DFT results

Q: What does r²SCAN+D4 give for alpha-BiI (#12)?
A: The computed E_gap is 0.98 eV.
As measured, BiI (C2/m) has a band gap of 0.17 eV (roughly, a direct gap, at 80 K, by angle-resolved photoemission, on a single crystal).

Task: estimate the DFT-r2SCAN result for InO (Fm-3m).
Answer: computed E_gap 0.56 eV

Q: What does r²SCAN+rVV10 give for BeICl (C2/m)?
A: The computed E_gap is 4.56 eV.

Q: What does DFT-HSE06 give for LiZnN (F-43m)?
A: The computed E_gap is 1.89 eV.
Experimentally, it has a band gap of 1.91 eV (at an unstated temperature).

Q: What does optB86b-vdW give for SrSnSe2 (Cc)?
A: The computed E_gap is 0.47 eV.

Q: What does DFT-HSE06 give for Li2K2SiSe4 (#72)?
A: The computed E_gap is 3.28 eV.

Task: estimate the DD-r²SCANH with spin-orbit coupling result for AlLiSe2 (#33).
Answer: computed E_gap 4.92 eV
In experiments on it, the band gap is 3.6 eV (powder, optical band gap).

Q: What does DFT-HSE06 give for CaAl2O7B2 (#155)?
A: The computed E_gap is 6.53 eV.

Task: estimate the DFT-HSE06 result for BeLiPO4 (#33).
Answer: computed E_gap 8.46 eV

Task: estimate the DFT-HSE06 result for Sb2Se2S (#166).
Answer: computed E_gap 0.52 eV
In experiments on Sb2Se2S (alloy, Pnma), the band gap is 1.25 eV (nanostructure, optical absorption).

Q: What does r²SCAN+rVV10 give for SnHgSr (#186)?
A: The computed E_gap is 0.00 eV.

Task: estimate the r²SCAN+rVV10 result for RhAsS (#31).
Answer: computed E_gap 0.30 eV
Measurements on RhAsS (phase not stated) find a band gap of 1.2 eV.

Task: estimate the DFT-HSE06 result for AgSrP (#187).
Answer: computed E_gap 0.00 eV

Task: estimate the G0W0 with spin-orbit coupling result for HfPbBr6 (#148).
Answer: computed E_gap 3.86 eV

Q: What does DFT-HSE06 give for CsHIF7 (P-1)?
A: The computed E_gap is 6.44 eV.

Task: estimate the DFT-HSE06 result for CuBe2GaS4 (I-4).
Answer: computed E_gap 3.36 eV